{"formula": "BC8 germanium", "xc": "revPBE", "D(E) averaged from about 0.2 eV below to about 0.2 eV above E_F [states/eV per atom]": 0.178}
{"formula": "A15 PbV3", "case": "-1.6% axial strain in the [111] direction", "xc": "DFT-PBE", "D(E) averaged from about 0.2 eV below to about 0.2 eV above E_F [states/eV per atom]": 1.346, "E(ε) − E(0) [meV atom⁻¹]": 0.200, "uniaxial tensile stress (negative in compression) [GPa]": -0.603}
{"formula": "AlGa3Nb4", "sg": "Pmmm", "xc": "rSCAN", "calculated band-gap energy [eV]": 0.00}
{"formula": "AlB5N6", "sg": "Cm", "case": "(001)-plane biaxial strain: +2.4%, cell clamped out of plane", "xc": "DFT (LDA)", "remark": "doubtful", "electron effective mass [m₀]": 0.68}
{"formula": "Mn2Fe3Pt3", "sg": "Pmm2", "xc": "DFT (LDA)", "remark": "doubtful", "V/N [A^3/atom]": 12.1}
{"formula": "N5Sb3", "sg": "Imm2", "xc": "DFT-PBE", "heat of formation [eV atom⁻¹]": 0.97}
{"formula": "indium(III) nitride (InN)", "sg": "P-6m2", "xc": "DFT-PBEsol", "V/N [A^3/atom]": 13.0, "measured": "InN (P63mc): volume = 15.39 Å³/atom (diffraction)"}
{"formula": "Bi5Pd3Rh3Sb", "sg": "Cm", "xc": "DFT-PBE", "D(E) averaged from about 0.4 eV below to about 0.4 eV above E_F [states/eV per atom]": 0.587}